delta′-Ti2N / DFT-r2SCAN / bulk modulus B0: 193 GPa
In3AlO6 (R-3), interstitial Ta / the study of a defect (r2SCAN, against HSE06's band edges) / defect formation enthalpy at mid-gap EF under the growth conditions most favourable to the defect: 2.00 eV / midgap interstitial formation energy E_form relative to the elemental phase: -1.50 eV
HfWO4 (Cmmm) / r2SCAN+rVV10 / V/N: 12.0 Å³/atom
TiVC2 (R-3m), (10-14) surface / the study of adsorption in HSE06 (starting from r2SCAN's structures) / adsorption energy E_ads of H at the HSE06 level: -0.20 eV / adsorption energy E_ads of N at the HSE06 level: 0.32 eV / difference in adsorption energies (H minus N) at the HSE06 level: -0.521 eV
Ti3Te4 (C2/m) / DFT-r2SCAN / weighted surface energy γ̄ (Wulff shape): 0.349 J/m^2 / proportion of the equilibrium particle surface occupied by the dominant facet type: 55 % / equilibrium crystal shape (ECS) flatness: 2.32 / elongation of the equilibrium morphology: 1.03 / sphericity of the Wulff shape: 0.77 / E_f of a 5 nm nanoparticle: -0.777 eV/atom
Zn2Sn2As3P (C2) / DFT-HSE06 / computed electronic band gap: 0.98 eV
Mg2Ge3O8 (P4332) / a hybrid's calculation of manganese's light (HSE06 ΔSCF on r2SCAN+U's structure, scaled to measurement) / luminescence energy of divalent manganese: 2.347 eV
UPd2Ge2 (I4/mmm) / DFT-r2SCAN / magnetic moment per atom: 0.00 μB/atom